Calculated properties

| compound | symmetry | system | functional | remark | ΔEf [eV/atom] | lab value |
|---|---|---|---|---|---|---|
| tetragonal BaCa2Mg | P4mm, #99 | - | hybrid DFT (HSE06) | doubtful: it includes the strain energy of another functional's geometry | -0.02 | - |
| orthorhombic Zn2Ga3Al3 | Immm, #71 | - | DFT (r2SCAN) | - | 0.08 | - |
| Ti2Ni-type Hf2Rh | - | - | r2SCAN+SOC | doubtful: it includes the strain energy of another functional's geometry | -0.64 | formation enthalpy = -201 kJ/mol (give or take 0.016) |
| monoclinic Bi2Ge2O7 | C2/m, #12 | - | SevenNet-l3i5 (machine-learned potential) | - | -1.49 | - |
| PtAl4Ge | P4/mmm | - | BLYP | doubtful: it includes the strain energy of another functional's geometry | -0.53 | - |
| monoclinic HfSeTe | Cm, #8 | - | PET-OMAD-S (machine-learned potential) | doubtful: it includes the strain energy of another functional's geometry | -1.07 | - |
| cubic PtCu2Al | F-43m, #216 | - | SOGGA | doubtful: it includes the strain energy of another functional's geometry | -0.45 | - |
| BaNi2SnSb | P4/nmm | - | hybrid DFT (HSE06) | doubtful: it includes the strain energy of another functional's geometry | -0.52 | - |
| tetragonal AgBSe2 | I-42d, #122 | - | DFT-PBEsol | - | -0.06 | - |
| orthorhombic Pd3S | Cmcm, #63 | - | DFT-PBEsol | - | -0.27 | - |
| monoclinic Cs2K2Zn4Sb3P | Cm, #8 | - | DFT-PBEsol | - | -0.36 | - |
| Ta2WMoO11 | R3m | sheet, 1 layer | r2SCAN+rVV10 | - | -2.54 | - |
| rhombohedral Cu3Si2 | R-3m, #166 | - | vdW-DF-C09 | doubtful: it includes the strain energy of another functional's geometry | 0.06 | - |
| orthorhombic LaBiTe | Pnma, #62 | - | MS1 | doubtful: it includes the strain energy of another functional's geometry | -1.24 | - |
| monoclinic In3Ga2Sn2 | C2/m, #12 | - | OFR2 | doubtful: it includes the strain energy of another functional's geometry | 0.08 | - |
| orthorhombic YNiGe2 | Cmcm, #63 | - | SOGGA | doubtful: it includes the strain energy of another functional's geometry | -0.81 | - |
| monoclinic Cd4Hg6Se4Te5S | Pm, #6 | - | DFT-PBEsol | - | -0.28 | - |
| tetragonal HfCo2Al5 | I4/mmm, #139 | - | PET-OMat-S (machine-learned potential) | - | -0.50 | - |
| rhombohedral Ga7Te10 | R32, #155 | - | DFT-PBEsol | - | -0.29 | formation enthalpy = -958 kJ/mol, or -0.584 eV per atom (relying on a tabulated enthalpy of Ga₂Te₃, at 298 K, by the electromotive force method) |
| tetragonal CaNiAgGe | P4/nmm, #129 | - | SevenNet-l3i5 (machine-learned potential) | - | -0.40 | - |
| orthorhombic Yb2Ni4As3P | Amm2, #38 | - | DFT-PBEsol | doubtful: it relaxed to a cell whose proportions differ from the given one's by over 8% | -0.83 | - |
| MgTaRu2 | Fm-3m | - | PET-OMAD-S (machine-learned potential) | - | -0.32 | - |
| Sb2S3 | P21/m | - | r2SCAN+rVV10 | - | -0.33 | Sb2S3 (orange): formation enthalpy = -147.3 kJ/mol, or -0.3053 eV/atom |
| rhombohedral BeZn4S3Te2 | R3m, #160 | - | DFT (r2SCAN) | - | -0.71 | - |